{"formula": "MoCu2O4", "sg": "I41/amd", "xc": "DFT (r2SCAN)", "magnetization M [Bohr magnetons per atom]": 0.00}
{"formula": "ZrBa2S4", "sg": "I4/mmm", "xc": "r2SCAN+rVV10", "magnetization M [Bohr magnetons per atom]": 0.00}
{"formula": "CoF3", "sg": "I41/a", "xc": "r2SCAN+U", "magnetization M [Bohr magnetons per atom]": 0.00}
{"formula": "GaPd2LiO6", "sg": "P-31m", "xc": "DFT (r2SCAN)", "magnetization M [Bohr magnetons per atom]": 0.00}
{"formula": "LaMgPdHg", "sg": "Cmc21", "xc": "DFT-PBE", "magnetization M [Bohr magnetons per atom]": 0.00}
{"formula": "Al6BePt2Rh4", "sg": "R-3m", "xc": "DFT (r2SCAN)", "magnetization M [Bohr magnetons per atom]": 0.00}
{"formula": "MnSbO4", "sg": "P-1", "xc": "r2SCAN+rVV10", "magnetization M [Bohr magnetons per atom]": 0.00}
{"formula": "TaLi3O4", "sg": "C2/c", "xc": "DFT (r2SCAN)", "magnetization M [Bohr magnetons per atom]": 0.00}
{"formula": "Rh2TbSi2", "sg": "I4/mmm", "xc": "DFT-PBE", "remark": "4f moments left out", "magnetization M [Bohr magnetons per atom]": 0.00, "measured": "saturation moment per atom = 1.81 μB (single crystal, in a saturating field, 4.2 K, extraction magnetometry)"}
{"formula": "ZrCl3", "sg": "Immm", "xc": "r2SCAN+rVV10", "magnetization M [Bohr magnetons per atom]": 0.00}
{"formula": "Ni5V2O12", "sg": "P-1", "xc": "r2SCAN+rVV10", "magnetization M [Bohr magnetons per atom]": 0.00}
{"formula": "Nd4O4BrCl3", "sg": "P4mm", "xc": "DFT-PBE", "remark": "4f moments left out", "magnetization M [Bohr magnetons per atom]": 0.00}
{"formula": "Sr2NbMoO6", "sg": "P4/mmm", "xc": "DFT (r2SCAN)", "magnetization M [Bohr magnetons per atom]": 0.00}
{"formula": "MnSbOF5", "sg": "P1", "xc": "r2SCAN+U", "magnetization M [Bohr magnetons per atom]": 0.00}
{"formula": "Ti2KF9", "sg": "P4/mmm", "xc": "DFT (r2SCAN)", "magnetization M [Bohr magnetons per atom]": 0.00}
{"formula": "CuNaSe", "sg": "P63/mmc", "xc": "HSE06+D3", "magnetization M [Bohr magnetons per atom]": 0.00}
{"formula": "Os2Re2P", "sg": "P63/mmc", "xc": "DFT-PBE", "magnetization M [Bohr magnetons per atom]": 0.00}
{"formula": "OsWB", "sg": "Ima2", "xc": "DFT (r2SCAN)", "magnetization M [Bohr magnetons per atom]": 0.00}
{"formula": "Mg17Al12", "sg": "I-43m", "xc": "DFT (r2SCAN)", "magnetization M [Bohr magnetons per atom]": 0.00}
{"formula": "BaSrZr2O6", "sg": "Cmcm", "xc": "DFT (r2SCAN)", "magnetization M [Bohr magnetons per atom]": 0.00}
{"formula": "RbTlTa2O6", "sg": "Fm-3m", "xc": "HSEsol", "magnetization M [Bohr magnetons per atom]": 0.00}
{"formula": "Mn6Ba5C2P6", "sg": "Cm", "xc": "DFT (r2SCAN)", "magnetization M [Bohr magnetons per atom]": 0.00}
{"formula": "BeB6As3", "sg": "R-3", "xc": "DFT (r2SCAN)", "magnetization M [Bohr magnetons per atom]": 0.00}
{"formula": "GaZnLa", "sg": "Pnma", "xc": "DFT (LDA)", "magnetization M [Bohr magnetons per atom]": 0.00}
{"formula": "NbTa2O6", "sg": "Immm", "xc": "r2SCAN+D4", "magnetization M [Bohr magnetons per atom]": 0.00}
{"formula": "AlCu2Mg", "sg": "Fm-3m", "xc": "DFT-PBE", "magnetization M [Bohr magnetons per atom]": 0.00}
{"formula": "NaCoMoO5H", "sg": "Cc", "xc": "r2SCAN+U", "magnetization M [Bohr magnetons per atom]": 0.00}
{"formula": "Cs2CuBeF6", "sg": "P21/m", "xc": "DFT (r2SCAN)", "magnetization M [Bohr magnetons per atom]": 0.00}
{"formula": "Sn2Cu2Ba", "sg": "C2/m", "xc": "DFT (r2SCAN)", "magnetization M [Bohr magnetons per atom]": 0.00}
{"formula": "La2SeS2", "sg": "I-42d", "xc": "DFT (r2SCAN)", "magnetization M [Bohr magnetons per atom]": 0.00}
{"formula": "V3NiS6", "sg": "C2/m", "xc": "DFT (r2SCAN)", "magnetization M [Bohr magnetons per atom]": 0.30}
{"formula": "BeHF3", "sg": "P212121", "xc": "DFT-PBE", "magnetization M [Bohr magnetons per atom]": 0.00}